We ran PET-OMat-S (machine-learned potential) on NiZnTe (No. 216) and found that its bulk elastic modulus is 90 GPa.
When ZnScGaSe3Te (P1) is calculated with SevenNet-l3i5 (machine-learned potential), the bulk elastic modulus is 26 GPa.
When VGaO₂ (No. 166) is calculated with MACE-MPA-0 (machine-learned potential) (remark: doubtful: it relaxed to a cell whose proportions differ from the given one's by over 8%), the bulk elastic modulus is 87 GPa.
We ran GGA-PBEsol on Y5B (R-3m) and found that its bulk elastic modulus is 43 GPa.
When Sr₂Au₄ZnAgAl₄ (No. 12) is calculated with PET-OMat-S (machine-learned potential), the bulk elastic modulus is 64 GPa.
We ran GGA-PBEsol on CsBiS₂ (No. 160) and found that its bulk elastic modulus is 40 GPa.
We ran GGA-PBEsol on Mg₂RuIn (No. 44) and found that its bulk elastic modulus is 88 GPa.
We ran PET-OMat-S+D3(BJ) (machine-learned potential) on CdHgSb4S8 (C2/m) and found that its bulk elastic modulus is 35 GPa.
When Zn₂Hg₂SeS₃ (No. 1) is calculated with GGA-PBEsol, the bulk elastic modulus is 43 GPa.
When CsK₃Pb₄O₆ (No. 146) is calculated with GGA-PBEsol, the bulk elastic modulus is 21 GPa.
We ran PET-OMat-S (machine-learned potential) on BaSrRh2Co2As4 (C222) and found that its bulk elastic modulus is 69 GPa.
We ran SevenNet-0+D3(BJ) (machine-learned potential) on MgGeO3 (P21/m) and found that its bulk elastic modulus is 58 GPa. Experimentally, MgGeO3 (ilmenite, R-3) has a bulk modulus of 187 GPa.
When Al₂Ga₂TiO₈ (No. 12) is calculated with HSEsol, the bulk elastic modulus is 192 GPa.
When Na₂SrBr₄ (No. 12) is calculated with GGA-PBEsol, the bulk elastic modulus is 15 GPa.
When Mo₂Ru₃Ir₂Rh (No. 38) is calculated with GGA-PBEsol, the bulk elastic modulus is 343 GPa.
We ran GGA-PBEsol on MgAuPtAl (No. 216) and found that its bulk elastic modulus is 142 GPa.